InNa$_3$O$_2$ (indium sodium oxide) (Pmmm, orthorhombic); DFT (PBEsol); ρ$_{calc}$ 3.473 g cm⁻³; mean distance to the closest neighbouring atom 2.256 Å; lattice parameter a 3.383 Å; lattice constant b 4.412 Å; c 6.912 Å; Na-site bond length averaged over the 2 nearest neighbours 2.307 Å
La$_2$CoZrO$_6$ (lanthanum cobalt zirconium oxide) (Fm-3m, cubic); DFT (PBE) (remark: not the ground state; doubtful: the run may have ended in a false, metastable or unconverged electronic or spin state); ρ$_{calc}$ 6.578 g cm⁻³; mean distance to the closest neighbouring atom 2.174 Å; lattice parameter a 8.088 Å; Zr-site bond length averaged over the 6 nearest neighbours 2.048 Å
MgIrAs$_2$ (magnesium iridium arsenide) (R3m, rhombohedral); DFT (PBE); ρ$_{calc}$ 6.351 g cm⁻³; mean distance to the closest neighbouring atom 2.425 Å; lattice parameter a 4.065 Å; c 20.09 Å; Ir-site bond length averaged over the 4 nearest neighbours 2.394 Å
In$_2$BAsSb$_2$ (Pm, monoclinic); DFT (PBE); ρ$_{calc}$ 5.603 g cm⁻³; mean distance to the closest neighbouring atom 2.459 Å; lattice parameter a 7.509 Å; lattice constant b 4.194 Å; c 10.52 Å; interaxial angle β in the conventional cell 91.59 deg
ordered GaTe$_{0.25}$Se$_{0.75}$ (P-3m1, trigonal), P-3m1 ordering, 0% unlike pairs; PBE+D3(BJ); ρ$_{calc}$ 5.151 g cm⁻³; mean distance to the closest neighbouring atom 2.492 Å; lattice parameter a 3.856 Å; c 32.22 Å
orthorhombic PdSe2 (Pbca); rVV10; ρ$_{calc}$ 6.904 g cm⁻³; mean distance to the closest neighbouring atom 2.526 Å; lattice parameter a 6.305 Å; lattice constant b 6.326 Å; c 6.377 Å; Se-site bond length averaged over the 3 nearest neighbours 2.586 Å; vs experimental value: density 6.77 g/cm³ (distorted pyrite-type orthorhombic), a = 5.741, b = 5.866, c = 7.691 Å (powder, on the paper's own axes)
ordered Si$_{0.5}$Sn$_{0.5}$ (P6$_3$mc, hexagonal); DFT (PBE); ρ$_{calc}$ 4.386 g cm⁻³; mean distance to the closest neighbouring atom 2.620 Å; lattice parameter a 4.272 Å; c 7.032 Å; minimum distance from Sn to any other atom 2.620 Å
titanium(III) nitride; DFT (PBE); ρ$_{calc}$ 5.363 g cm⁻³; mean distance to the closest neighbouring atom 2.124 Å; lattice parameter a 4.248 Å; Ti-site bond length averaged over the 6 nearest neighbours 2.124 Å; vs experimental value: density 5.43 g/cm³ (theoretical density), a = 4.239 Å (fcc metal lattice, 298 K)
zincblende beryllium selenide (F-43m, cubic), uniaxially strained by +2% along [110]; DFT (PBEsol); ρ$_{calc}$ 4.269 g cm⁻³; mean distance to the closest neighbouring atom 2.224 Å; minimum first-shell coordination distance d$_{min}$ of Be 2.224 Å; longest Be–neighbour distance in the first coordination sphere 2.240 Å; average transverse strain -0.429 %; vs experimental value: unstrained BeSe (sphalerite, F-43m): density 4.315 g/cm³
AlPTe$_4$ (I222, orthorhombic); PBE+D3(BJ); ρ$_{calc}$ 5.168 g cm⁻³; mean distance to the closest neighbouring atom 2.539 Å; lattice parameter a 6.090 Å; lattice constant b 6.348 Å; c 9.449 Å; Te-site bond length averaged over the 2 nearest neighbours 2.585 Å
NiCo$_2$Si$_6$ (nickel cobalt silicide) (P-3m1, trigonal); DFT (PBE); ρ$_{calc}$ 4.924 g cm⁻³; mean distance to the closest neighbouring atom 2.303 Å; lattice parameter a 3.805 Å; c 9.280 Å; Ni-site bond length averaged over the 8 nearest neighbours 2.349 Å
Ti$_2$P$_3$I$_3$ (Pm, monoclinic); r2SCAN+D3(BJ); ρ$_{calc}$ 4.538 g cm⁻³; mean distance to the closest neighbouring atom 2.514 Å; lattice parameter a 7.068 Å; lattice constant b 3.470 Å; c 8.641 Å; interaxial angle β in the conventional cell 100.6 deg